Simulation summary

Formula  Symmetry  System  Method  Remark  Calculated direct band gap [eV]  measured
β-TeI  -  nanosheet, 1-layer slab  rVV10  -  1.030  bulk TeI (α, P-1): optical gap = 1.0 eV (powder, diffuse reflectance)
ScGaAl2O6  P-3m1  (10-10) surface, 5.4 Å film  vdW-DF2  -  2.166  -
monoclinic ordered PbS₀.₇₅Se₀.₂₅ (010)  P2₁/m  8.4-Å-thick slab  HISS+SOC  -  1.763  -
PbSnSSe  Pm  sheet, 1 layer  HISS  -  1.823  -
monoclinic ordered Rb₀.₂Na₀.₈I (010)  C2/m  6.9-Å-thick slab  HSE03  -  3.671  -
rhombohedral InAl₄P₄As (112̄0)  R3m  7.9-Å-thick slab  HSE06  -  2.253  -
hexagonal strontium telluride SrTe  P6₃/mmc  -  HSE06  -  2.907  SrTe (Fm-3m): smallest direct gap = 3.6 eV (optical spectroscopy)
hexagonal Sr₂Zn₂GeSn (112̄0)  P6̄m2  4.5-Å-thick slab  HSE12  -  0.877  -
orthorhombic lithium aluminum selenide LiAlSe₂ (010)  Pna2₁  4.1-Å-thick slab  r²SCAN  -  3.850  bulk LiAlSe2 (Pna21): band gap = 3.6 eV (powder, optical band gap)
As  P-3m1  sheet, 4 layers  HSE06+D3(BJ)  -  1.572  bulk As (black arsenic, Cmce): band gap = 0.3 eV (direct, bulk)
ZrSe2Cl2  C2/m  -  HSE06+D3  -  1.990  -
trigonal magnesium scandium tin oxide MgSc₂SnO₆ (101̄0)  P3̄m1  11.6-Å-thick slab  HSE06  -  2.856  -
cubic SrGeF₆ (110)  Fm3̄m  8.9-Å-thick slab  HISS  -  7.861  -
monoclinic Bi₂Te₂Se (001)  P2₁/m  11.9-Å-thick slab  HSE06  -  0.876  bulk Bi2Te2Se (kawazulite, rhombohedral tetradymite-type, R-3m): band gap = 0.28 eV (295 K, infrared transmission)
MgZrNi2Bi2  I-42d  (110) surface, 10.9 Å film  HSE12s  doubtful: the gap is so narrow that the bands may be crossed or inverted  0.142  -
monoclinic Pb₄SnSe₄Te (010)  Cm  8.7-Å-thick slab  HSE06  -  1.457  bulk Pb4SnSe4Te (alloy, Fm-3m): band gap = 0.14 eV (300 K, handbook value)